1. Zn₂AuCa₂ (space group Immm, no. 71): DFT (PBEsol) (remark: without LO-TO splitting) highest phonon wavenumber at q = 0 (without LO–TO splitting) 213 1/cm
2. SnSeTe (space group C2/m, no. 12): PET-OMat-S (machine-learned potential) (remark: doubtful: it relaxed to a cell whose proportions differ from the given one's by over 8%; without LO-TO splitting) highest phonon wavenumber at q = 0 (without LO–TO splitting) 205 1/cm
3. InAgPdCo (space group Pmmm, no. 47): r2SCAN meta-GGA (remark: without LO-TO splitting) highest phonon wavenumber at q = 0 (without LO–TO splitting) 196 1/cm
4. SnNiCu₂ (space group P4/mmm, no. 123): DFT (PBEsol) (remark: without LO-TO splitting) highest phonon wavenumber at q = 0 (without LO–TO splitting) 225 1/cm
5. YAgCs₂Cl₆ (space group Fm3̄m, no. 225): r2SCAN meta-GGA (remark: without LO-TO splitting) highest phonon wavenumber at q = 0 (without LO–TO splitting) 295 1/cm
6. In2AlGaAs2Sb2 (space group Pm): r2SCAN meta-GGA (remark: without LO-TO splitting) highest phonon wavenumber at q = 0 (without LO–TO splitting) 331 1/cm
7. InPt₅ (space group P6̄2m, no. 189), (0001) in-plane biaxial strain of +0.8%: DFT (PBEsol) (remark: without LO-TO splitting) highest phonon wavenumber at q = 0 (without LO–TO splitting) 183 1/cm
8. MgZn4SeTe4 (space group Imm2): DFT (PBEsol) (remark: without LO-TO splitting) highest phonon wavenumber at q = 0 (without LO–TO splitting) 301 1/cm
9. Mg2AgAlTe4 (space group I-42m): r2SCAN meta-GGA (remark: without LO-TO splitting) highest phonon wavenumber at q = 0 (without LO–TO splitting) 307 1/cm
10. Cl (space group Cmce), at 2 GPa: rVV10 (remark: without LO-TO splitting) highest phonon wavenumber at q = 0 (without LO–TO splitting) 432 1/cm [observed: Cl (Cmce) at ambient pressure: highest zone-centre phonon 540 cm⁻¹ (15 K, Raman spectroscopy)]
11. SbS (space group P3̄m1, no. 164), applied [112̄0]–[0001] shear of +2.25%: vdW-DF3-opt1 (remark: without LO-TO splitting) highest phonon wavenumber at q = 0 (without LO–TO splitting) 265 1/cm
12. PtFe₂Mn (space group R3̄m, no. 166): r2SCAN meta-GGA (remark: not the ground state; without LO-TO splitting) highest phonon wavenumber at q = 0 (without LO–TO splitting) 269 1/cm
13. ordered MgS₀.₅Te₀.₅ (space group Pmn2₁, no. 31), external pressure of 1.5 GPa: DFT (PBEsol) (remark: without LO-TO splitting) highest phonon wavenumber at q = 0 (without LO–TO splitting) 349 1/cm
14. RuWV₄ (space group Cmmm, no. 65), (001) in-plane biaxial strain of -3%: r2SCAN meta-GGA (remark: without LO-TO splitting) highest phonon wavenumber at q = 0 (without LO–TO splitting) 364 1/cm
15. NiIn4Cu2 (space group I4/mmm): SevenNet-0 (machine-learned potential) (remark: without LO-TO splitting) highest phonon wavenumber at q = 0 (without LO–TO splitting) 197 1/cm
16. Cu₅Ag (space group P4/mmm, no. 123): MACE-MPA-0 (machine-learned potential) (remark: without LO-TO splitting) highest phonon wavenumber at q = 0 (without LO–TO splitting) 225 1/cm
17. YIn2Te2S2 (space group Cm), on the lattice of ScIn2Te2S2: PET-OMAD-S (machine-learned potential) (remark: without LO-TO splitting) highest phonon wavenumber at q = 0 (without LO–TO splitting) 247 1/cm
18. uzonite (tetraarsenic pentasulfide), external pressure of 4 GPa: r2SCAN+D3(BJ) (remark: without LO-TO splitting) highest phonon wavenumber at q = 0 (without LO–TO splitting) 395 1/cm
19. Zn₆PdCa (space group P4/mmm, no. 123): MACE-MPA-0 (machine-learned potential) (remark: without LO-TO splitting) highest phonon wavenumber at q = 0 (without LO–TO splitting) 178 1/cm
20. BTeF (space group Amm2, no. 38): PET-MAD-S 1.6+D3(BJ) (machine-learned potential) (remark: without LO-TO splitting) highest phonon wavenumber at q = 0 (without LO–TO splitting) 1320 1/cm
21. titanium(I) fluoride (space group R3̄m, no. 166), external pressure of 6 GPa: HSE06+D3(BJ) (remark: without LO-TO splitting) highest phonon wavenumber at q = 0 (without LO–TO splitting) 596 1/cm
22. indium(II) sulfide (space group Pnnm, no. 58), (100) in-plane biaxial strain of +0.5%: r2SCAN meta-GGA (remark: without LO-TO splitting) highest phonon wavenumber at q = 0 (without LO–TO splitting) 336 1/cm [observed: unstrained InS (Pnnm): highest zone-centre phonon 317.6 cm⁻¹ (single crystal, 300 K, Raman scattering)]
23. ordered Hg₀.₅Zn₀.₅Te (space group R3m, no. 160): DFT (PBEsol) (remark: without LO-TO splitting) highest phonon wavenumber at q = 0 (without LO–TO splitting) 183 1/cm
24. Zn₃MgSe₂Te₂ (space group P3m1, no. 156), (0001) in-plane biaxial strain of -1.2%: HSE06 hybrid DFT (remark: without LO-TO splitting) highest phonon wavenumber at q = 0 (without LO–TO splitting) 309 1/cm
25. ordered BeSe₀.₅Te₀.₅ (space group I4̄2d, no. 122): DFT-LDA (remark: without LO-TO splitting) highest phonon wavenumber at q = 0 (without LO–TO splitting) 585 1/cm
26. RbCN (space group Pmmn, no. 59): r2SCAN meta-GGA (remark: without LO-TO splitting) highest phonon wavenumber at q = 0 (without LO–TO splitting) 2160 1/cm
27. Cd₂BaN₂ (space group P3̄m1, no. 164): PET-OMAD-S (machine-learned potential) (remark: without LO-TO splitting) highest phonon wavenumber at q = 0 (without LO–TO splitting) 408 1/cm
28. CsScSe2 (space group C2/c): PET-OMAD-S (machine-learned potential) (remark: without LO-TO splitting) highest phonon wavenumber at q = 0 (without LO–TO splitting) 366 1/cm
29. TaNbMo8 (space group Cmmm), +2% biaxial strain in the (001) plane, other dimensions held: r2SCAN meta-GGA (remark: without LO-TO splitting) highest phonon wavenumber at q = 0 (without LO–TO splitting) 254 1/cm
30. InAl2P2Sb (space group I-4m2): DFT-LDA (remark: without LO-TO splitting) highest phonon wavenumber at q = 0 (without LO–TO splitting) 404 1/cm
31. TiSi₃C₄ (space group P3m1, no. 156): PET-OMAD-S (machine-learned potential) (remark: without LO-TO splitting) highest phonon wavenumber at q = 0 (without LO–TO splitting) 855 1/cm
32. Ga₂CoNb (space group P4/mmm, no. 123), uniaxial [100] strain of -3%, laterally clamped: r2SCAN meta-GGA (remark: without LO-TO splitting) highest phonon wavenumber at q = 0 (without LO–TO splitting) 267 1/cm